compound, symmetry, system, expt., theory, remark, calculated band gap [eV]
Cu4O3, I41/amd, "-2.4% biaxial strain in the (110) plane, other dimensions held", "Cu4O3 (I41/amd): band gap 1.34 eV (film, UV-visible transmission)", HSE06, doubtful, 1.9
CuGaBr4, No. 82, -, -, B1WC, -, 3.3
Y3Ga2Al2N7, No. 160, on the lattice of Sc3Ga2Al2N7, -, HSE06, -, 1.1
TaNb5C3S6, No. 8, -, -, HSE06+D3(BJ), -, 0.0
Sn6GeSi3, No. 160, +1.5% biaxial strain in the (0001) plane, -, TPSS, -, 0.0
W2SnS5Te, No. 8, -, -, HSE06+D3, -, 0.8
Pb3Hg2S5, No. 12, -, -, r2SCAN, -, 0.4
Pd3CoPtNi7, No. 25, -, -, MS-B86bl, -, 0.0
WAu3, Pmmn, -, -, TM, -, 0.0
NpCuSe2, No. 14, -, -, HSE06, -, 0.8
Pb4SSe2Te, No. 12, -0.75% biaxial strain in the (001) plane, -, rev-vdW-DF2, -, 0.3
Ag2O3, No. 43, -1% biaxial strain in the (100) plane, -, OFR2, -, 0.5